crystal; symmetry; system; theory; volume per atom [A^3/atom]; experiment
Mg2GeO4; Pnma; -; r2SCAN+rVV10; 10.8; Mg2GeO4 (Fd-3m): volume = 10.01 Å³/atom (diffraction)
La2NBr2F; Ibam; -; DFT (r2SCAN); 22.3; -
BaTaS3; No. 194; -; vdW-DF3-opt2; 22.9; volume = 23.31 Å³/atom (diffraction)
Li2ZnSiTe4; I-42m; -; hybrid DFT (HSE06); 28.9; -
ZrIrSi; No. 62; -; DFT (r2SCAN); 16.0; -
Sr2Zn2As3; C2/m; -; DFT (r2SCAN); 24.0; volume = 23.86 Å³/atom (173 K, diffraction)
CuBr; No. 63; -; r2SCAN+rVV10; 23.3; CuBr (F-43m): volume = 23.09 Å³/atom (diffraction)
B20 MnSi; -; -; DFT (r2SCAN); 11.8; volume = 11.82 Å³/atom (diffraction)
Cd2B2O5; No. 2; -; DFT (r2SCAN); 11.7; volume = 11.68 Å³/atom (293 K, diffraction)
VSiAs; No. 129; -; DFT (r2SCAN); 14.2; -
HfTaTc; No. 129; -; DFT (r2SCAN); 17.8; -
PdHg2; No. 123; -; DFT (r2SCAN); 22.3; -
CaLaRu4Si4; No. 123; -; DFT (r2SCAN); 17.4; -
In3Cr5O12; No. 146; -; r2SCAN+U; 11.2; -
GeTe; No. 26; -; r2SCAN+rVV10; 26.9; GeTe (Fm-3m): volume = 27.27 Å³/atom (diffraction)
CsGaSiTe4; No. 82; -; DFT (r2SCAN); 40.0; -
Na5AgTe3; No. 119; -; DFT (PBEsol); 29.7; -
NaZnP; No. 194; -; DFT (r2SCAN); 19.9; -
AlBrCl; No. 12; -; r2SCAN+rVV10; 29.0; -
CaHg2B6O12; No. 2; -; hybrid DFT (HSE06); 12.6; -
Hg2Zn2(SO4)3; C2; no spin; r2SCAN+rVV10; 12.9; -
AgP2; P21/c; -; DFT (r2SCAN); 19.7; volume = 18.76 Å³/atom (diffraction)
Ag2SnBr6; No. 8; -; r2SCAN+rVV10; 28.4; -
Ca2YOF5; No. 44; -; DFT (PBEsol); 13.2; -
Cd5Te4I2; No. 8; -; optB86b-vdW; 36.6; -
LiAlF4; No. 82; -; r2SCAN+rVV10; 21.1; -
MgTeCl6; No. 163; -; r2SCAN+rVV10; 26.1; -
IrSnAs; Pmn21; -; r2SCAN+rVV10; 19.1; -
Cs2Au2Hg; No. 8; -; optB86b-vdW; 39.0; -
Ag2GeS3; Cmc21; -; hybrid DFT (HSE06); 22.7; volume = 22.06 Å³/atom (diffraction)
Zn2MoO4F2; No. 5; -; r2SCAN+rVV10; 10.8; -
YSF; No. 62; -; DFT (r2SCAN); 16.8; YSF (P63/mmc): volume = 19.88 Å³/atom (diffraction)